Calculated properties

tetragonal Fe$_2$PtNi [P4/mmm] by PET-OMat-S (machine-learned potential) -> elastic constant C44 117.8 GPa, highest zone-centre vibration of the computed cell 248.2 cm⁻¹, Poisson's ratio (Hill average) 0.279, longitudinal speed of sound in a polycrystal 4.936 km/s, transverse speed of sound in a polycrystal 2.734 km/s, elastic Debye temperature 389.6 K
Bi$_2$S$_3$, 2D slab, 2L, parallel orientation, S eclipsing S by PBEsol+D3(BJ) -> binding energy of the two layers 0.384 J/m²
Bi$_2$SeTe$_2$, 2D slab, parallel bilayer, Te-on-Se stacking by PBE+D3(BJ) -> electron affinity 4.57 eV
orthorhombic Ti$_4$Si$_2$PbGe [Pmmm], superlattice with a 1 + 1 repeat by DFT (PBE) (remark: doubtful: the cell's symmetry or starting geometry may have kept it from a lower structure) -> volume 16.9 Å³/atom
PtRuNi2Si2Ge2 [P1], 2 + 2 superlattice by PET-OMat-S (machine-learned potential) -> bulk modulus 157 GPa
Fe2CoPt3Rh2 [Pmm2] by SevenNet-0 (machine-learned potential) -> volume 13.8 Å³/atom
cubic BaSrZnMoO$_6$ [F$\bar{4}$3m], superlattice with a 1 + 1 repeat by revPBE -> mean electron mass 1.55 m_e
rhombohedral ordered In$_{0.5}$Al$_{0.25}$Ga$_{0.25}$Sb [R3m], superlattice with a 1 + 1 repeat by PET-OMat-S (machine-learned potential) -> shear modulus (Hill average) 21.27 GPa, Young's modulus (Hill average) 54.49 GPa, elastic constant C11 74.34 GPa, elastic constant C12 28.09 GPa, elastic constant C13 22.20 GPa, elastic constant C33 79.06 GPa
CdMgAsI [R3m] by DFT (PBEsol) -> volume 32.2 Å³/atom
AlB2-type TaB$_2$ [P6/mmm] by LAK -> density of states within about 0.4 eV of the Fermi level 0.329 states/eV per atom
InSe, sheet, two layers, turned 180°, Se over In by DFT (LDA) -> electron affinity 4.70 eV
monoclinic HfCl$_4$ [P2/c] by r2SCAN+D3(BJ) (remark: doubtful) -> volume 26.8 Å³/atom; vs observed: volume = 27.35 Å³/atom (diffraction)
orthorhombic KLaHf$_2$O$_6$ [Pmm2] by optB88-vdW (remark: doubtful) -> hole mass (harmonic mean over directions) 1.384 m_e
monoclinic ordered In$_{0.5}$Ga$_{0.5}$P$_{0.5}$As$_{0.5}$ [Pm] by MS2 (remark: doubtful: the gap is so narrow that the bands may be inverted) -> hole mass (harmonic mean over directions) 0.080 m_e
orthorhombic CoNiB$_2$ [Amm2] by DFT (LDA) -> density 7.669 g/cm³, mean distance to the nearest neighbour 1.918 Å, lattice constant a 2.957 Å, lattice constant b 2.849 Å, lattice constant c 7.159 Å, mean distance from Co to its 7 nearest neighbours 2.098 Å
tetragonal PbSnF$_2$I$_2$ [P4mm] by DFT (LDA) -> volume 24.3 Å³/atom